{"formula": "CrMoNi6", "sg": "P-6m2, hexagonal", "case": "P = 2.5 GPa", "xc": "GGA-PBEsol", "a-axis lattice constant [angstrom]": 4.969, "lattice parameter c [angstrom]": 4.112, "density [g/cm³]": 9.446, "average nearest-neighbor distance ⟨d_NN⟩ [angstrom]": 2.475, "mean Cr-site bond distance (CN = 12) [angstrom]": 2.496}
{"formula": "ZrMoN2", "sg": "P-6m2, hexagonal", "case": "+1% equibiaxial strain in (0001)", "xc": "GGA-PBEsol", "a-axis lattice constant [angstrom]": 2.967, "lattice parameter c [angstrom]": 5.788, "density [g/cm³]": 8.098, "average nearest-neighbor distance ⟨d_NN⟩ [angstrom]": 2.200, "shortest center-to-vertex distance in the Zr coordination polyhedron [angstrom]": 2.335, "d_max from Zr to its first coordination shell [angstrom]": 2.335}
{"formula": "chalcostibite CuSbS2", "sg": "Pnma", "expt.": "a = 6.016, b = 3.797, c = 14.499 Å (diffraction, on the paper's own axes), density 5.011 g/cm³ (chalcostibite, calculated from X-ray cell)", "xc": "GGA-PBE", "a-axis lattice constant [angstrom]": 6.134, "b-axis lattice constant [angstrom]": 3.834, "lattice parameter c [angstrom]": 14.48, "density [g/cm³]": 4.863, "average nearest-neighbor distance ⟨d_NN⟩ [angstrom]": 2.353, "shortest center-to-vertex distance in the S coordination polyhedron [angstrom]": 2.298}
{"formula": "In3GaAs4", "sg": "R3m, rhombohedral", "xc": "r²SCAN", "a-axis lattice constant [angstrom]": 4.244, "lattice parameter c [angstrom]": 41.67, "density [g/cm³]": 5.472, "average nearest-neighbor distance ⟨d_NN⟩ [angstrom]": 2.571}
{"formula": "Sn2GeTe3", "sg": "P-3m1, trigonal", "case": "+2% equibiaxial strain in (0001)", "xc": "GGA-PBEsol", "a-axis lattice constant [angstrom]": 4.408, "lattice parameter c [angstrom]": 10.59, "density [g/cm³]": 6.458, "average nearest-neighbor distance ⟨d_NN⟩ [angstrom]": 3.074, "shortest center-to-vertex distance in the Te coordination polyhedron [angstrom]": 3.003, "d_max from Te to its first coordination shell [angstrom]": 3.147}
{"formula": "FeCoO2", "sg": "P3m1", "case": "+1.5% uniaxial strain along [0001]", "xc": "GGA-PBEsol", "a-axis lattice constant [angstrom]": 3.038, "lattice parameter c [angstrom]": 14.09, "density [g/cm³]": 6.492, "average nearest-neighbor distance ⟨d_NN⟩ [angstrom]": 2.101, "shortest center-to-vertex distance in the Co coordination polyhedron [angstrom]": 2.088, "d_max from Co to its first coordination shell [angstrom]": 2.124}
{"formula": "RbZnCoF6", "sg": "Imma, orthorhombic", "xc": "PBE+U", "a-axis lattice constant [angstrom]": 7.238, "b-axis lattice constant [angstrom]": 7.486, "lattice parameter c [angstrom]": 10.48}
{"formula": "Mo4SSe3Te4", "sg": "P3m1", "case": "-0.8% biaxial strain in the (0001) plane", "xc": "PBE+D3(BJ)", "a-axis lattice constant [angstrom]": 3.335, "lattice parameter c [angstrom]": 26.34, "density [g/cm³]": 7.615, "average nearest-neighbor distance ⟨d_NN⟩ [angstrom]": 2.582, "shortest center-to-vertex distance in the Se coordination polyhedron [angstrom]": 2.529, "d_max from Se to its first coordination shell [angstrom]": 2.538}